DFT results

MgZrO$_{3}$ (magnesium zirconium oxide) in #148
functional: PET-OMat-S (machine-learned potential)
directionally averaged lattice thermal conductivity κ$_{L}$ at room temperature: 7.177 W m⁻¹ K⁻¹
lattice thermal conductivity perpendicular to the c axis at room temperature: 6.992 W m⁻¹ K⁻¹
lattice thermal conductivity in the c direction at room temperature: 7.546 W m⁻¹ K⁻¹
Tr(κ$_{L}$)/3 at room temperature with zero isotopic mass variance: 7.279 W m⁻¹ K⁻¹

Ta4TiCN4 in P3m1
functional: PBEsol
ΔE$_{f}$: -1.2 eV atom⁻¹

Ge$_{3}$Si$_{3}$C$_{2}$ in #25, P = 4.5 GPa
functional: PBEsol
lowest q = 0 optical phonon frequency ν$_{opt}$ (minus sign if imaginary): 74.64 cm-1

InGa$_{5}$As$_{3}$Sb$_{3}$ in #156, under biaxial strain of +2.4% in the (0001) plane
functional: PBEsol
lowest q = 0 optical phonon frequency ν$_{opt}$ (minus sign if imaginary): 30.07 cm-1

CaAg$_{2}$S$_{2}$ (calcium silver sulfide) in #164
functional: LDA
compression modulus: 80 GPa

LaLuO$_{3}$ (lanthanum lutetium oxide) in #194
functional: PBEsol
effective mass of electrons: 0.43 mₑ

TaCoIrAl in Pmmm
functional: PBEsol
D$_{calc}$: 13.67 g cm⁻³
mean NN distance: 2.626 Å
a: 3.416 Å
lattice constant b: 3.990 Å
lattice parameter c: 4.090 Å
mean distance d$_{avg}$ of the 12 nearest atoms from the Co site: 2.716 Å

1T-PtSe2 in P-3m1
functional: r2SCAN+D3(BJ)
a: 3.728 Å
lattice parameter c: 5.242 Å
D$_{calc}$: 9.290 g cm⁻³
mean NN distance: 2.513 Å
Pt–neighbour distance averaged over the 6 closest atoms: 2.513 Å
experiment: a = 3.728, c = 5.081 Å (1T), density = 9.53 g/cm³

intermetallic Ga$_{3}$Al$_{5}$ in #65
functional: TM
remark: doubtful: the cell isn't fully relaxed
ΔE$_{f}$: 0.0 eV atom⁻¹

GeAlSbSe in #156
functional: BEEF-vdW
compression modulus: 18 GPa

ZnCd$_{3}$Te$_{4}$ (zinc cadmium telluride) in #156
functional: PBEsol+U
hole conductivity effective mass (directional harmonic mean): 0.168 mₑ

intermetallic MnFe$_{2}$Co$_{3}$ in #10
functional: PBEsol
cell volume per atom: 10 Å³/atom

VMoSi$_{2}$C$_{4}$ in #156, P = 4 GPa
functional: r2SCAN+SOC
cell volume per atom: 11 Å³/atom

rutile-type WO$_{2}$
functional: TPSS
density of states within about 0.4 eV of the Fermi energy: 0.266 states/eV per atom

Zn$_{3}$CdO$_{2}$S$_{2}$ in #5, under biaxial strain of +1% in the (001) plane
functional: r2SCAN
a: 11.24 Å
lattice constant b: 5.102 Å
lattice parameter c: 5.072 Å
D$_{calc}$: 5.105 g cm⁻³
mean NN distance: 2.103 Å
shortest Cd–neighbor distance in the first coordination shell: 2.223 Å

Co2FeAl in Fm-3m, -0.75% uniaxial strain along [111]
functional: EAM (force field)
cell volume per atom: 12 Å³/atom